{"compound": "AlGaO3", "space_group": "No. 155", "method": "HSE06@PBE", "computed largest E_g near the Fermi energy [eV]": 5.850, "computed E_LUMO − E_HOMO [eV]": 5.850, "measured": "AlGaO3 (alloy, R-3c): band gap = 6.45 eV (film, XPS energy-loss onset)"}